DFT results

compound & symmetry & system & theory & remark & result & experiment \\
\hline
MnCoFe2 & C2/m & +1.12% shear strain between [100] and [010] & DFT (PBEsol) & doubtful & mean NN distance 2.430 angstrom; shortest Co–neighbor distance in the first coordination shell 2.430 angstrom; distance from Co to its farthest first-shell neighbor 2.459 angstrom & - \\
Heusler Co2MnSi & Fm-3m & - & AM05 & - & volume 11 Å³ per atom & volume = 11.09 Å³/atom (diffraction) \\
RhGe & F-43m & - & DFT (PBE) & - & formation energy 0.0 eV per atom & RhGe (Pnma): formation enthalpy = -113.8 kJ/mol (direct synthesis calorimetry) \\
Mn6RuPdN2 & P4/mmm & +1.5% biaxial strain in the (001) plane, other dimensions held & DFT (PBE) & doubtful & net magnetic moment μ 1.3 μB/atom & - \\
Sn3SeTe2 & C2/m & +0.8% uniaxial strain along [010] & r2SCAN meta-GGA & - & strain-induced change in total energy 0.307 meV per atom; axial stress under uniaxial loading (tensile positive) 0.428 GPa & - \\
MnCo & P4/mmm & (110) in-plane biaxial strain of -3% & LDA (VWN) & doubtful: it includes the strain energy of another functional's geometry & strain-induced change in total energy 12.31 meV per atom & - \\
cubic perovskite YAlO3 & Pm-3m & - & r2SCAN meta-GGA & - & calculated electronic band gap 3.4 eV & - \\
GaNbTe4 & P2/m & - & PBE+D3(BJ) & - & volume 27 Å³ per atom & - \\
NbWTe4 & P-6m2 & - & rVV10 & - & lowest optical-branch frequency at the BZ center (negative for an imaginary mode) 21.16 cm^-1 & - \\
ordered Sn0.5Ge0.25Si0.25O2 & Pmmm & uniaxial strain ε = +0.8% along [100] & MACE-MPA-0 (machine-learned potential) & - & strain-induced change in total energy 0.633 meV per atom; axial stress under uniaxial loading (tensile positive) 2.326 GPa & - \\
InVC2 & R3m & - & DFT (PBEsol) & - & conduction-band effective mass 0.72 m_0 & - \\
CoAg & P3m1 & -1.5% biaxial strain in the (0001) plane & DFT-LDA & - & D(E) averaged from about 0.2 eV below to about 0.2 eV above EF 0.605 states/eV per atom; Fermi-surface average of vF 4.609 10⁵ m/s; spin polarisation near the Fermi level -47.16 %; maximum site-projected spin moment 1.631 μ_B & - \\
ordered W0.75Mo0.25S1.5Te0.5 & Pm & under biaxial strain of +1.5% in the (001) plane, other dimensions fixed & r2SCAN+D3(BJ) & doubtful & conduction-band effective mass 0.64 m_0 & - \\
KI & - & freestanding sheet & DFT (PBEsol) & without LO-TO splitting & ω_max(Γ) 112 cm^-1 & - \\
orthorhombic BiF3 & - & - & HSE06@PBE & - & calculated minimum direct band gap 6.719 eV & - \\
rutile HfO2 & - & - & PBEsol0 & - & calculated electronic band gap 6.3 eV & HfO2 (phase not stated): band gap = 6.0 eV (gate dielectric) \\